Simulation summary

We ran DFT-PBEsol on Rb4PtPdC4 (space group P-3m1) (-1.5% biaxial strain in the (0001) plane) and found that its lattice constant a is 5.259 Å, its cell length c is 10.45 Å, its volumetric mass density is 4.589 g cm⁻³, its average nearest-neighbor distance ⟨dNN⟩ is 2.137 Å, its shortest center-to-vertex distance in the Pt coordination polyhedron is 1.967 Å and its maximum first-shell Pt–neighbour separation r_max is 1.967 Å.

We ran PBEsol+D3(BJ) on GeSiO4 (space group Cmmm) (+2.4% uniaxial strain along [001]) and found that its computed lowest direct bandgap is 2.663 eV.

We ran vdW-DF on tetragonal Ba2HfZrO6 (space group P4/mmm) and found that its computed lowest direct bandgap is 3.591 eV.

When hexagonal TiCoSi (space group P-62m) (uniaxially strained by -2% along [1-100]) is calculated with DFT-PBEsol, the electronic DOS in a window of about ±0.2 eV centered on the Fermi energy is 0.706 states/eV per atom.

When cubic Sr2HfSnO6 (space group Fm-3m) is calculated with optB88-vdW, the electron effective mass is 0.35 mₑ.

When monoclinic Cd3Al2SiO8 (space group Cm) is calculated with DFT-PBE (remark: doubtful), the direction-averaged hole mass mh (harmonic mean) is 3.732 mₑ.

We ran DFT-PBEsol on Ni4TiPbO8 (space group F-43m) (on the lattice of Ni4TiGeO8) and found that its min. optical phonon freq. at Γ (imag. as negative) is 110.2 cm⁻¹.

We ran DFT-r2SCAN on Mg2TiSiO6 (space group Cm) and found that its volume per atom is 11 Å³/atom.

We ran DFT-PBEsol on B1 PbSe and found that its volume per atom is 28 Å³/atom. In experiments on it, the volume is 28.71 Å³/atom (diffraction).

When trigonal Mn3Co6Ga2Sn (space group P-3m1) is calculated with MACE-MPA-0 (machine-learned potential), the min. optical phonon freq. at Γ (imag. as negative) is 86.74 cm⁻¹.

When cubic MoMn2Si (space group Fm-3m) is calculated with DFT-PBEsol, the volumetric mass density is 8.287 g cm⁻³, the average nearest-neighbor distance ⟨dNN⟩ is 2.478 Å, the lattice constant a is 5.723 Å and the mean distance between the molybdenum site and the 8 closest atoms is 2.478 Å.

When monoclinic Ba4Mg3CoF16 (space group Cm) is calculated with PBE+U, the lattice constant a is 18.98 Å, the b is 4.155 Å, the cell length c is 11.85 Å and the conventional-cell β is 128.5 °.

We ran DFT-PBE on hcp Sn and found that its volumetric mass density is 7.132 g cm⁻³, its average nearest-neighbor distance ⟨dNN⟩ is 3.369 Å, its lattice constant a is 3.419 Å, its cell length c is 5.461 Å and its minimum nearest-neighbour distance for Sn is 3.369 Å. In experiments on Sn (white tin (β, body-centred tetragonal), I41/amd), the density is 7.3 g/cm³.

We ran DFT-PBEsol on orthorhombic TiTaCo2Al8 (space group Imm2) (+2% equibiaxial strain in (001)) and found that its lattice constant a is 4.131 Å, its b is 6.972 Å, its cell length c is 12.17 Å, its volumetric mass density is 5.330 g cm⁻³, its average nearest-neighbor distance ⟨dNN⟩ is 2.610 Å and its shortest center-to-vertex distance in the Ti coordination polyhedron is 2.656 Å.

We ran Stillinger-Weber (force field) on rhombohedral Cd2Zn3S5 (space group R3m) (-2% equibiaxial strain in (11-20)) and found that its volume per atom is 21 Å³/atom.

We ran DFT-PBEsol on ScPb2NbO6 (space group Amm2) (+2% biaxial strain in the (001) plane) and found that its min. optical phonon freq. at Γ (imag. as negative) is 36.45 cm⁻¹, its ⟨ε∞⟩ is 6.270 and its orientationally averaged refractive index in the long-wavelength limit is 2.504.

We ran DFT-PBEsol on trigonal ZrSiC2 (space group P3m1) (remark: without LO-TO splitting) and found that its highest optical phonon frequency at Γ is 847 cm⁻¹.

We ran DFT-PBE on rock salt TiN and found that its elastic stiffness coefficient c44 is 162.8 GPa. Experiment gives TiN (Fm-3m) a C44 of 163 GPa (cubic).

We ran PET-OMAD-S+D3(BJ) (machine-learned potential) on trigonal Mg3SeTe2 (space group P3m1) and found that its heat of formation is -0.9 eV per atom.

We ran MACE-MPA-0+D3(BJ) (machine-learned potential) on orthorhombic Li3PSeS3 (space group Amm2) and found that its incompressibility is 35 GPa.

When Si2N2O (space group Cmc21) (at 5 GPa) is calculated with DFT-PBEsol, the electron effective mass is 0.46 mₑ.

We ran PET-OMat-S (machine-learned potential) on rhombohedral MgHg4Se3Te2 (space group R3m) and found that its G_Hill is 13.53 GPa, its Hill-averaged Young's modulus is 36.25 GPa, its elastic stiffness coefficient c11 is 61.92 GPa, its elastic stiffness coefficient c12 is 29.24 GPa, its elastic stiffness coefficient c13 is 23.63 GPa and its elastic stiffness coefficient c33 is 62.50 GPa.

We ran MS2 on cubic ScN (space group Fm-3m) (keeping the InN lattice) and found that its computed band gap is 0.4 eV. Experimentally, unstrained ScN (rock salt, Fm-3m) has a band gap of 1.2 eV (ARPES).

We ran DFT (LDA) on Pb2ZrTiO6 (space group R3m) and found that its volumetric mass density is 8.304 g cm⁻³, its lattice constant a is 5.662 Å and its cell length c is 14.03 Å.

We ran DFT-r2SCAN on a sheet of MnPTe3 and found that its magnetization M is 1.0 μB/atom.

We ran PBE+D3(BJ) on hexagonal VWMo2S8 (space group P-6m2) and found that its electronic DOS in a window of about ±0.4 eV centered on the Fermi energy is 0.154 states/eV per atom, its spin polarization around the Fermi energy is -23.48 % and its largest on-site spin moment is 0.718 μ_B.

We ran PBEsol0 on ScAlIn2O6 (space group R3) (-4.5% uniaxial strain along [0001], other dimensions held) and found that its computed band gap is 5.0 eV.

We ran DFT-PBE on monoclinic Ti4TaGa4Al (space group C2/m) (uniaxially strained by +2% along [001]) and found that its maximum first-shell Ti–neighbour separation r_max is 2.902 Å and its mean strain normal to the load axis is -0.581 %.

When trigonal ScGaN2 (space group P3m1) (+4.5% equibiaxial strain in (11-20)) is calculated with DFT-PBEsol, the static k value is 14.

We ran GFN1-xTB (tight binding) on tetragonal SiC3 (space group P-4m2) and found that its volume per atom is 8 Å³/atom.

We ran GW (G₀W₀@PBE) on rhombohedral InScAsCl (space group R3m) and found that its computed lowest direct bandgap is 2.413 eV.

When monoclinic InCuO (space group C2/c) (at 2.5 GPa) is calculated with DFT (LDA), the computed band gap is 0.0 eV.